| crystal | space group | system | method | remark | result | expt. |
|---|---|---|---|---|---|---|
| Sn4AuCo | P4/mmm, No. 123 | - | PBEsol | - | density of states within about 0.2 eV of the Fermi level 0.461 states/eV per atom; shear modulus (Hill average) 23.42 GPa; Young's modulus (Hill average) 64.59 GPa; elastic constant C11 120.8 GPa; elastic constant C12 83.16 GPa; elastic constant C13 67.10 GPa | - |
| Al4InAs4Sb | Imm2, No. 44 | - | r²SCAN | - | theoretical smallest direct gap 1.327 eV | - |
| Mg2SnO4 | Pbam | - | PBEsol | - | volume 11.2 Å³ per atom | - |
| ZnCuAgGeTe4 | I-4, No. 82 | under biaxial strain of -0.75% in the (001) plane | r2SCAN-L | - | density of states within about 0.2 eV of the Fermi level 0.084 states/eV per atom | - |
| SrNa2I4 | C2/m, No. 12 | - | LDA | - | theoretical smallest direct gap 3.498 eV | - |
| CaPbS2 | C2/m | - | r²SCAN | - | hole mass (harmonic mean over directions) 0.529 m_e | - |
| ZnMg3Cd2O6 | P1, No. 1 | - | r²SCAN | without LO-TO splitting | highest zone-center phonon 561 cm⁻¹ | - |
| In3GaAs3Bi | R3m | - | PBEsol | - | bulk modulus 52 GPa | - |
| GeSi5 | Cmc2_1, No. 36 | - | PET-OMAD-S (machine-learned potential) | - | bulk modulus 75 GPa | - |
| CuLiBaSi | R3m, No. 160 | - | r2SCAN+SOC | - | density of states within about 0.2 eV of the Fermi level 0.317 states/eV per atom; mean Fermi velocity 4.928 10⁵ m/s | - |
| In9MoNb2 | Fmmm, No. 69 | - | r²SCAN | - | theoretical band gap 0.00 eV | - |
| Pt3Rh | Pmmm, No. 47 | - | PBEsol+SOC | - | density of states within about 0.2 eV of the Fermi level 1.738 states/eV per atom; mean Fermi velocity 2.789 10⁵ m/s | - |
| CuNiRhZr | Pmmm, No. 47 | +4.5% axial strain in the [001] direction | PBEsol+DMFT | - | largest lasting moment of a d shell in the paramagnet 0.000 μB; largest instantaneous moment of a d shell 1.180 μB; mass enhancement of the quasiparticles 1.067 | - |
| NaScSe2 | P-3m1 | - | HSE06 | - | volume 23.3 Å³ per atom | - |
| HfZrBi | I4/mmm | - | LDA | - | theoretical band gap 0.00 eV | - |
| In4Sr | I4/mmm, No. 139 | - | PBEsol | - | resistivity times mean free path, ρλ (along c) 53.50 10⁻¹⁶ Ω m² | - |
| AuCaP | P6_3/mmc, No. 194 | - | r²SCAN | - | volume 20.8 Å³ per atom | volume 20.47 Å³/atom (diffraction) |
| HfCaO3 | Imma, No. 74 | - | PBEsol | - | shear modulus (Hill average) 97.42 GPa; Young's modulus (Hill average) 246.4 GPa; Poisson's ratio (Hill average) 0.265; longitudinal speed of sound in a polycrystal 6.598 km/s; transverse speed of sound in a polycrystal 3.733 km/s | - |
| SnS | P3m1 | -0.75% biaxial strain in the (0001) plane | r2SCAN+rVV10 | - | lattice constant a 3.725 Å; density 4.555 g/cm³; mean distance to the nearest neighbour 2.609 Å; shortest distance from Sn to its first shell of neighbours 2.609 Å; longest distance from Sn to its first shell of neighbours 2.609 Å; strain normal to the (0001) plane 0.888 % | unstrained SnS (orthorhombic, Pnma): density 5.08 g/cm³ |
| SnMn | P2_13, No. 198 | - | optB86b-vdW | - | magnetic moment 1.48 μB per atom | - |
| K3Rb3OTe2 | Fmm2, No. 42 | - | r²SCAN | - | theoretical smallest direct gap 1.802 eV | - |
| HgCs2Po2 | C2/m, No. 12 | - | EV93 | - | mean electronic relative permittivity 5.382; long-wavelength refractive index (mean over directions) 2.320 | - |
| InGaCdO4 | Imma | - | HSE03 | - | theoretical smallest direct gap 2.494 eV | - |
| RuNiCaSi2 | I-4m2, No. 119 | - | HSE06 | - | elastic constant C33 185.9 GPa; elastic constant C44 84.34 GPa; Poisson's ratio (Hill average) 0.219; longitudinal speed of sound in a polycrystal 6.681 km/s; transverse speed of sound in a polycrystal 4.006 km/s; elastic Debye temperature 525.6 K | - |